First-principles data

## tetragonal Co<sub>5</sub>Si<sub>4</sub>W in P4/mmm
PBEsol+DMFT results
largest lasting moment of a d shell in the paramagnet: 0.301 μB
largest instantaneous moment of a d shell: 1.378 μB
mass enhancement of the quasiparticles: 1.450

## orthorhombic CdMgO<sub>2</sub> in Pmmn
SevenNet-l3i5 (machine-learned potential) results
lowest optical phonon at the zone centre (negative if imaginary): 85.59 cm⁻¹

## orthorhombic Cd<sub>3</sub>MgO<sub>4</sub> in Pmmm, +3% biaxial strain in the (001) plane
AM05 results
volume: 12.6 Å³/atom

## 1T-PtSe<sub>2</sub>
rev-vdW-DF2 results
volume: 20.6 Å³/atom
experiment: volume = 20.18 Å³/atom (diffraction)

## trigonal As<sub>5</sub>In<sub>6</sub>Sb in P3m1
DFT-LDA results
energy of formation: -0.18 eV/atom

## monoclinic MgO<sub>8</sub>Sb<sub>2</sub>Sn in C2/m
MACE-MPA-0+D3(BJ) (machine-learned potential) results
lowest optical phonon at the zone centre (negative if imaginary): 95.45 cm⁻¹

## orthorhombic BrCuO in Pna2<sub>1</sub>
rVV10 results
volume: 19.8 Å³/atom

## monoclinic As<sub>4</sub>Cl<sub>4</sub>S<sub>2</sub>SeTe in Cm
TASK results
calculated smallest direct gap: 1.592 eV

## hexagonal AlKO<sub>2</sub> in P6<sub>3</sub>/mmc
DFT (r2SCAN) results
mean electron mass: 0.50 m_e

## hexagonal Ir<sub>2</sub>Nb in P6/mmm
DFT-LDA results
volume: 15.0 Å³/atom

## tetragonal Fe<sub>4</sub>N<sub>3</sub> in I4/mmm, spins alternating (100) planes
DFT (PBEsol) results
density: 7.404 g/cm³
mean distance to the nearest neighbour: 1.939 Å

## rhombohedral Cl<sub>3</sub>Cs in R-3m
DFT (PBEsol) results
remark: without LO-TO splitting
top optical phonon: 271 cm-1

## Hf2ZrSnO8 in P-42m
TPSS results
volume: 11.2 Å³/atom

## monoclinic GeMo<sub>2</sub>Si<sub>3</sub>V<sub>4</sub>Zr<sub>2</sub> in C2, on the lattice of Zr2Ta4Mo2Si3Ge
N12 results
density of states within about 0.4 eV of the Fermi level: 1.087 states/eV per atom

## monoclinic AlGa<sub>2</sub>P<sub>3</sub> in Cm, +2% biaxial strain in the (010) plane, other dimensions held
mBJ results
calculated band gap: 2.20 eV

## orthorhombic CrN<sub>4</sub>TiV<sub>2</sub> in Cmmm
DFT (r2SCAN) results
remark: doubtful
energy of formation: -1.28 eV/atom

## orthorhombic C<sub>6</sub>HfNb<sub>2</sub>Ta<sub>6</sub> in Immm
OFR2 results
density of states within about 0.4 eV of the Fermi level: 0.432 states/eV per atom

## cubic Co<sub>4</sub>MoRu in F-43m
DFT-LDA results
density of states within about 0.2 eV of the Fermi level: 1.699 states/eV per atom
spin polarisation near the Fermi level: -37.15 %
largest spin moment on one atom: 0.454 μB

## monoclinic SbSeSi<sub>2</sub>Te<sub>2</sub> in Pm
rVV10 results
lowest optical phonon at the zone centre (negative if imaginary): -30.93 cm⁻¹

## Ca4SrTe5 in R-3m
DFT (r2SCAN) results
energy of formation: -1.94 eV/atom

## tetragonal BrCl<sub>6</sub>Cs<sub>2</sub>Cu in I4/mmm, +3% shear strain between [001] and [100]
DFT-LDA results
calculated smallest direct gap: 0.656 eV

## tetragonal Nb<sub>2</sub>Pt in I4/mcm
DFT (r2SCAN) results
reflectance at 589 nm: 58.52 %
refractive index at 589 nm: 3.710
extinction coefficient at 589 nm: 3.687
refractive index at 193 nm: 1.366
extinction coefficient at 193 nm: 2.135

## monoclinic BaP<sub>3</sub> in P2<sub>1</sub>/c
vdW-DF-C09 results
volume: 24.4 Å³/atom

## tetragonal Al<sub>2</sub>FeIr<sub>2</sub>MnTi<sub>2</sub> in P-4m2
MS0 results
volume: 13.3 Å³/atom

## orthorhombic Au<sub>2</sub>BiSn in Pmmn
rMS-RPBEl results
remark: doubtful: it includes the strain energy of another functional's geometry
energy of formation: -0.17 eV/atom

## cubic Al in Fm-3m
MS2 results
volume: 16.1 Å³/atom
experiment: volume = 16.60 Å³/atom (diffraction)

## monoclinic ClFeO in P2/c, on the lattice of FeOBr
r²SCAN+rVV10 results
largest spin moment on one atom: 3.880 μB

## orthorhombic Hg<sub>3</sub>MgSTe<sub>3</sub> in Amm2
N12 results
energy of formation: -0.23 eV/atom

## monoclinic Al<sub>3</sub>CoCu<sub>2</sub>LiScTa in Pm
hybrid DFT (HSE06) results
energy of formation: -0.17 eV/atom

## tetragonal MoRh<sub>6</sub>Sn in P4/mmm, +1% biaxial strain in the (001) plane
DFT (r2SCAN) results
density of states within about 0.2 eV of the Fermi level: 0.604 states/eV per atom
energy relative to the unstrained cell: 3.357 meV/atom
mean in-plane stress, positive in tension: 3.765 GPa

## Zr2N2Te in P-3m1
hybrid DFT (HSE06) results
calculated band gap: 0.00 eV

## hexagonal MoS<sub>2</sub> in P-6m2, at 2 GPa
GW (G0W0@PBEsol) results
onset of strong absorption (10 per μm): 2.298 eV
reflectance at 589 nm: 38.71 %
refractive index at 589 nm: 4.290
extinction coefficient at 589 nm: 0.111
refractive index at 193 nm: 2.162
extinction coefficient at 193 nm: 2.778
experiment: MoS2 (molybdenite, P63/mmc) at ambient pressure: refractive index = 4.7 (at 589.3 nm)